Calculated properties

crystal, space group, case, theory, remark, computed band gap [eV], expt.
Sc2CrO6, I-42m, -, HSE06, -, 3.20, -
Sr2AgZn, Pm, -, PBEsol, -, 0.00, -
MnFeGe, Cmcm, -, HSE06, -, 0.00, -
ZrSn3S7Se, Pm, -, rVV10, -, 0.32, -
Cs2SnCl6(10-10), P-3m1, 12.5 Å slab, r²SCAN, -, 3.29, "bulk Cs2SnCl6 (vacancy-ordered double perovskite, Fm-3m): band gap = 3.9 eV"
GeO2(100), Pnma, 7.2 Å slab, HSE06, -, 4.06, "bulk GeO2 (rutile, P42/mnm): optical gap = 5.35 eV (direct-allowed transition)"
NiAu2Zn, P4mm, "(110) surface, 8.1 Å film", r²SCAN, -, 0.00, -
Cu2ZrTe3(001), C2/m, 14.3 Å slab, BEEF-vdW, -, 0.00, -
HfS2, R-3m, -, HSE12, -, 2.22, "HfS2 (1T, CdI2-type, P-3m1): band gap = 1.99 eV (300 K, optical absorption)"
Fe2Pd6Cu, Fmmm, "(100) surface, 3.9 Å film", PBEsol, -, 0.00, -
BaPtTeO6, P312, -, PBEsol, -, 2.15, -
Al3B2As5, Imm2, -, HISS, -, 1.69, -
V12Mo2SiGe, Fm-3, -, PBEsol, -, 0.00, -
Li2SeI6, R-3, -, HISS+SOC, -, 2.40, -
Ge4C, C2/m, "(110) surface, 14.4 Å film", PBEsol, doubtful: the gap is so narrow that the bands may be crossed or inverted, 0.04, -
IrSi(100), P21/c, 16.8 Å slab, HSE06, -, 0.00, -
Y2SiS, I41/amd, -, optB88-vdW, -, 0.00, -
Ca2PtO4, Pbam, -, HSE06, -, 2.76, -
Y5SiSe5(100), C2/m, 18.2 Å slab, HSE12, -, 0.00, -
AgAlO2, -, "(100) film, about 11 Å thick, with Cu for the outermost Ag", HSE12+SOC, -, 1.91, -
BaCaMn4Bi4, Pm, -, PBEsol+DMFT, not the ground state, 0.00, -
FeCu2Al4, R-3m, -, HSE06, -, 0.00, -
LaY2Ni4Zn2, C2/m, "(010) surface, 4.1 Å film", vdW-DF3-opt1, -, 0.00, -
Mg2V2O7, C2/m, -, HISS, -, 4.84, -